| Compound | Space group | Functional | B_0 [GPa] | experimental value |
|---|---|---|---|---|
| NiSc2Si | P2_1/m, #11 | r²SCAN+rVV10 | 102 | - |
| HgAgSc2 | Fm-3m, #225 | r²SCAN+rVV10 | 93 | - |
| Cu2VO7As | Cc, #9 | r²SCAN+U | 83 | - |
| beta-Mn2V2O7 | C2/m | r²SCAN+U | 100 | - |
| Cu6Sr2P5 | I4/mmm, #139 | r²SCAN | 99 | - |
| SnY2Te4 | C2/m, #12 | r²SCAN+rVV10 | 35 | - |
| CoMgO2 | P2_1/m, #11 | r²SCAN+U | 179 | - |
| Au2GeF8 | P-1, #2 | r²SCAN+rVV10 | 37 | - |
| InMnBr3 | Pnma, #62 | r²SCAN+U+rVV10 | 22 | - |
| Mg2HfO4 | C2/m | r²SCAN | 143 | - |
| CaMoO3 | Pnma | r²SCAN+U | 178 | - |
| LiN | Immm, #71 | r²SCAN | 69 | - |
| FeW | Pm-3m, #221 | r²SCAN | 248 | - |
| 211 MAX phase AlCr2C | - | PBEsol | 203 | bulk modulus = 166 GPa (compression in a diamond-anvil cell) |
| Sn2Te5 | C2/m | r²SCAN | 33 | - |
| NiCu4S4 | I-42m, #121 | r²SCAN | 85 | - |
| Zr6O2N | Pnnm, #58 | r²SCAN | 168 | - |
| KY2CuS4 | Cmcm | r²SCAN | 58 | - |
| β-YF3 | - | r²SCAN | 123 | - |
| TlAuSb | Pna2_1, #33 | r²SCAN | 56 | - |
| Sn3Sb4 | R-3m | r²SCAN+rVV10 | 45 | - |
| Al3Sc2 | Fdd2, #43 | r²SCAN | 83 | - |
| Mg3Ga2Se6 | R3 | r²SCAN | 36 | - |
| Cr2Nb2C3 | C2/m, #12 | r²SCAN | 229 | - |
| TaCaB4 | Pbam, #55 | r²SCAN | 184 | - |
| TaW | Pm-3m | r²SCAN | 258 | - |
| Sr11Ga4Sn3 | Fm-3m | PBEsol | 30 | - |
| MnP-type WP | Pnma | r²SCAN | 230 | - |
| MnZn4Se4S | Imm2, #44 | r²SCAN | 65 | - |
| AlCa3Sb3 | Pnma, #62 | r²SCAN+rVV10 | 43 | bulk modulus = 39.1 GPa (polycrystal, 300 K, ultrasonic sound velocities) |
| magnesite (MgCO3) | - | r²SCAN+rVV10 | 122 | bulk modulus = 108 GPa (calcite-type rhombohedral, 300 K, powder XRD in diamond-anvil cell) |
| Hf2S | P63/mmc | r²SCAN | 140 | - |